Computed values

With r2SCAN meta-GGA, we obtain for Co5PdPtV (space group Amm2) a volume of 12.2 Å³/atom.

With r2SCAN+rVV10, we obtain for magnesium iodide (MgI2) (space group Fd-3m) a volume of 34.2 Å³/atom. Experiment gives MgI2 (P-3m1) a volume of 34.18 Å³/atom (150 K, diffraction).

With r2SCAN meta-GGA, we obtain for inverse spinel CuGa2O4 (space group Imma) a volume of 10.2 Å³/atom.

With r2SCAN meta-GGA, we obtain for BaCaIrH5 (space group P4mm) a volume of 13.9 Å³/atom.

With r2SCAN meta-GGA, we obtain for KCa2Tl (space group Fm-3m) a volume of 32.9 Å³/atom.

Calculations on MnO4V (space group P-1) with DFT (PBE) yield a volume of 10.2 Å³/atom.

Calculations on thallium calcium bromide (TlCaBr3) (space group Pnma) with r2SCAN+rVV10 yield a volume of 31.4 Å³/atom.

With r2SCAN+rVV10, we obtain for ClCuTe2 (space group P2_1/c) a volume of 27.2 Å³/atom. Experiment gives ClCuTe2 (P21/c) a volume of 27.39 Å³/atom (diffraction).

Calculations on Br2Gd2N (space group R-3m) with r2SCAN+rVV10 yield a volume of 22.9 Å³/atom.

Calculations on Al3Zr2 (space group Fdd2) with r2SCAN meta-GGA yield a volume of 18.6 Å³/atom.

With DFT (PBE), we obtain for LaGeTe (space group P4/nmm) a volume of 29.0 Å³/atom.

Calculations on BiLiSr (space group P6_3/mmc) with r2SCAN+rVV10 yield a volume of 29.2 Å³/atom.

Calculations on AlMgO5P (space group C2/m) with r2SCAN meta-GGA yield a volume of 11.3 Å³/atom.

With r2SCAN meta-GGA, we obtain for Sc2CrNbN4 (space group P63/mmc) a volume of 10.4 Å³/atom.

With r2SCAN+U+rVV10, we obtain for Fe3O6V (space group Cm) a volume of 11.0 Å³/atom.

Calculations on vacancy-ordered double perovskite rubidium hexachlorotitanate with DFT (PBE) yield a volume of 30.0 Å³/atom. When it is measured, the volume is 27.13 Å³/atom (diffraction).